DFT results

Calculations on L10 FeNi (P4/mmm) (at 5 GPa) with EAM (force field) yield a volume per atom of 10.2 Å^3/atom. In experiments on FeNi (P4/mmm) at ambient pressure, the volume is 11.49 Å³/atom (diffraction).
With PBEsol, we obtain for monoclinic Cr$_2$CuS$_2$Te$_2$ (Cm) an enthalpy of formation of -0.37 eV atom⁻¹.
Calculations on barium monoferrite (BaFe2S4) (I4/m) with r²SCAN+rVV10 yield a net magnetic moment μ of 0.00 μB/atom.
With PBE0@PBE, we obtain for a sheet of PtTe$_2$ (platinum telluride) (+2.25% uniaxial strain along a shortest lattice vector) an IP of 5.33 eV.